DFT results

InPO4 [F-43m] / MS-PBEl / V/N: 22.8 Å^3/atom [observed: InPO4 (Cmcm): volume 11.75 Å³/atom (diffraction)]
Ti3Ge [Pm-3m] / HISS / lowest zone-centre optic mode frequency (negative when imaginary): 197.9 1/cm
SnCoLa2 [R3m], +0.8% biaxial strain in the (11-20) plane / r2SCAN+SOC / average DOS within approximately ±0.2 eV of the Fermi level: 0.907 states/eV per atom / average Fermi velocity: 2.288 10⁵ m/s
Fe2Sr2OS2H2 [I4/mmm] / MACE-MPA-0 (machine-learned potential) / lowest zone-centre optic mode frequency (negative when imaginary): 77.52 1/cm
SnSr2S3 [C2/c] / PET-OMAD-S (machine-learned potential) / heat of formation: -1.62 eV per atom
Sc3N2 [P-3m1] / HSE06 / heat of formation: -1.69 eV per atom
IrTaSi [F-43m] / PBEsol / V/N: 17.1 Å^3/atom [observed: IrTaSi (Pnma): volume 14.64 Å³/atom (diffraction)]
In3GaN4 [I-42m], +3% biaxial strain in the (001) plane, other dimensions held / r²SCAN (remark: doubtful: the gap is so narrow that the bands may be crossed or inverted) / calculated direct gap Eg,dir: 0.024 eV
AuCuRb2O4 [Amm2] / HSE06 / calculated band gap Eg: 2.43 eV
BeSe [P4/nmm], +1% uniaxial strain along [100] / PET-OMAD-S+D3(BJ) (machine-learned potential) / strain energy Es: 0.692 meV atom⁻¹ / uniaxial stress (tension positive): 1.301 GPa
BaNi2P2 [I4/mmm] / PBEsol+DMFT / largest local d moment surviving at long times in the paramagnet: 0.064 μ_B / highest instantaneous on-site magnetic moment of the d electrons: 1.011 μ_B / mass enhancement m*/m: 1.185
Zn2Sr2O2SeTe [P3m1] / PBEsol / bulk elastic modulus: 56 GPa
NiAlAs [F-43m] / LDA / average DOS within approximately ±0.2 eV of the Fermi level: 0.233 states/eV per atom / average Fermi velocity: 6.006 10⁵ m/s / G_VRH: 45.42 GPa / VRH Young's modulus: 122.8 GPa / C11: 181.7 GPa / C12: 116.7 GPa
ordered Mg0.5Hg0.5Te [Amm2] / MACE-MPA-0 (machine-learned potential) / bulk elastic modulus: 21 GPa
ZrTiO4 [C2], -1.5% biaxial strain in the (001) plane / GW (G₀W₀@PBE) / calculated direct gap Eg,dir: 4.502 eV [observed: unstrained ZrTiO4 (alloy, Pbcn): band gap 3.65 eV (diffuse reflectance at room temperature)]
Al2CaC2 [P-3m1], at 4 GPa / HSE06 / calculated direct gap Eg,dir: 2.814 eV
HgSn2Pb2S5 [Cm] / r²SCAN / lowest zone-centre optic mode frequency (negative when imaginary): 27.96 1/cm
CaAg2Ga4 [I4/mmm] / WC / average DOS within approximately ±0.2 eV of the Fermi level: 0.438 states/eV per atom
NiIrGeSi [Pmn21] / r²SCAN / heat of formation: -0.49 eV per atom
Ga4PNSb2 [Pmm2] / HSE06 (remark: without LO-TO splitting) / highest-frequency Γ mode without LO–TO splitting: 523 1/cm
Ca2PdH4 [I4/mmm] / vdW-DF-cx / hole conductivity effective mass (directional harmonic mean): 0.928 m_0 / G_VRH: 32.15 GPa / VRH Young's modulus: 80.01 GPa / C11: 108.3 GPa / C12: 18.15 GPa
Cs2Li2MgZnS4 [C222] / PBEsol / average electronic part of the relative permittivity: 4.367 / n_avg (long-wavelength limit, mean over directions): 2.090
Al7Pt [Fm-3m] / PET-OMat-S (machine-learned potential) / lowest zone-centre optic mode frequency (negative when imaginary): 44.07 1/cm
PtHf2Se4Te2 [P3m1] / r2SCAN+rVV10 / calculated band gap Eg: 0.00 eV
CoO [R3m] / HSE06 / largest atomic spin magnetic moment: 2.547 μ_B [observed: CoO (rock salt, Fm-3m): ordered moment 3.8 μB (for Co)]
MnSi2 [I4/mcm] / r2SCAN+rVV10 / heat of formation: -0.09 eV per atom
tI16-B2CO / PBEsol / V/N: 6.4 Å^3/atom
NbTi3C3N [Amm2] / AM05 / V/N: 10.1 Å^3/atom
BiIn3Sb4O12 [P1] / PBEsol / CBM effective mass: 1.08 m_0
AlCsSeS [Ama2] / LDA / V/N: 32.8 Å^3/atom
Fe6IrRh2Au3 [C2/m] / PET-OMat-S (machine-learned potential) / polycrystalline shear wave velocity: 2.363 km/s / elastic-constant Debye temperature TD: 324.7 K
Ta2Mg2O7 [Fd-3m] / HSE06 / calculated direct gap Eg,dir: 4.476 eV